* CaZnOS in P63mc: SCAN0 calculated minimum vertical band gap 5.067 eV [measured: optical gap 4.5 eV (the peak of the host exciton's band, not its onset, at 10 K, by luminescence excitation spectroscopy, on a powder)]
* Ti2CuPd5 in I4/mmm, -3.6% biaxial strain in the (001) plane, other dimensions held: EAM (force field) (remark: without LO-TO splitting) top zone-centre optical mode 315 cm⁻¹
* Sr2Fe2OS2Cl2 in I4/mmm, -1% uniaxial strain along [001]: optB86b-vdW mean density of states in a window of roughly ±0.2 eV centred on EF 0.434 states/eV per atom, spin polarisation in the vicinity of the Fermi level -68.11 %, largest local magnetic moment (spin contribution) 3.460 μB
* Hf2TaVS4Se4 in C2/m: rVV10 softest optical mode frequency at q = 0 (negative if unstable) -41.82 cm⁻¹
* zirconium tin germanide Zr4SnGe in Imma, orthorhombic: LDA calculated energy band gap 0.0 eV
* TiV2Si6 in C222: HSE06 calculated energy band gap 0.0 eV
* potassium selenide KSe8 in I4/mmm, tetragonal: HISS mean density of states in a window of roughly ±0.2 eV centred on EF 0.447 states/eV per atom
* W3Ru intermetallic in Immm, orthorhombic: HSE06 calculated energy band gap 0.0 eV
* cesium potassium platinum hydride CsKPtH2 in R3m, rhombohedral: PBEsol softest optical mode frequency at q = 0 (negative if unstable) 58.20 cm⁻¹, average high-frequency dielectric constant 3.471, long-wavelength index of refraction (isotropic average) 1.863, linear birefringence (e-ray index minus o-ray index) -0.095
* CuZnHgBS4 in I-4: PBEsol elastic-constant Debye temperature TD 334.7 K
* potassium niobium oxide K3NbO4 in I4/mmm, tetragonal: PBEsol mass per unit volume 3.611 g cm⁻³, average nearest-neighbor distance ⟨dNN⟩ 2.211 Å, a 4.645 Å, unit cell dimension c 11.69 Å, avg. NN distance at the K site (6 neighbors) 2.663 Å
* CuZn2Al intermetallic in I-4m2, tetragonal: PET-OMat-S (machine-learned potential) (remark: without LO-TO splitting) top zone-centre optical mode 252 cm⁻¹